Crystal, Symmetry, System, Method, Atomic volume [Å³ per atom], experiment
MgGeO3, No. 148, "R-3-ordered, unlike-pair fraction 62%", SevenNet-0 (machine-learned potential), 10.3, "MgGeO3 (C2/c): volume 10.88 Å³/atom (293 K, diffraction)"
Sn6SiGe3, Imm2, -, hybrid DFT (HSE06), 29.6, -
NaLiGeTeO6, R3, -2% biaxial strain in the (0001) plane, DFT (PBEsol), 11.4, -
Al5N2PAs2, No. 160, "R3m-ordered, unlike-pair fraction 20%", DFT (r2SCAN), 17.0, -
Li4Cl2IBr, No. 82, -, DFT-LDA, 23.0, -
6R-TaSe2, No. 160, -1% isotropic strain within the (0001) plane, r2SCAN+rVV10, 21.7, unstrained TaSe2 (P63/mmc): volume 21.67 Å³/atom (diffraction)
SnHf4SSe9, No. 8, -, rev-vdW-DF2, 25.0, -
Cu4Hg2SiGeS4Se4, P1, at 8 GPa, DFT (r2SCAN), 19.3, -
CaF2, No. 194, at a pressure of 12 GPa, hybrid DFT (HSE06), 10.8, CaF2 (Fm-3m) at ambient pressure: volume 13.59 Å³/atom (diffraction)
Al, No. 191, -, PET-OMat-S (machine-learned potential), 17.1, Al (Fm-3m): volume 16.60 Å³/atom (diffraction)
VNbCu2O6, No. 146, -1.5% [0001] uniaxial strain, hybrid DFT (HSE06), 10.8, -
FeLaSe3, No. 62, ↑↓↑↓ spin stacking of (010) planes, DFT (r2SCAN), 23.8, -
WLiRbO4, No. 173, -, B1WC, 18.3, -
Ni2CoHf3Si3, No. 156, +3% [0001] uniaxial strain, SevenNet-0 (machine-learned potential), 16.4, -
InV3N, No. 221, -, DFT (PBEsol), 12.6, -
Ni3PtS6, No. 146, -, r2SCAN+rVV10, 15.3, -
Ga2AsSb, No. 43, "chemically ordered, I-42d", DFT (PBEsol), 25.4, -
NbTa5, No. 164, +1.5% [0001] uniaxial strain, DFT (r2SCAN), 18.2, -
MnAcTeO6, No. 149, -, SevenNet-0 (machine-learned potential), 14.9, -
Sn5PbTe6, No. 12, -, WC, 32.0, -
tetragonal BiOBr, P4/nmm, -, vdW-DF2, 23.7, volume 20.64 Å³/atom (diffraction)
HgCdMg4S6, No. 10, -, DFT (r2SCAN), 18.7, -
CuTiHf, No. 129, +0.75% isotropic strain within the (110) plane, PET-MAD-S 1.6 (machine-learned potential), 16.9, -
CrFeSr2Se6, No. 225, -, AM05, 23.2, -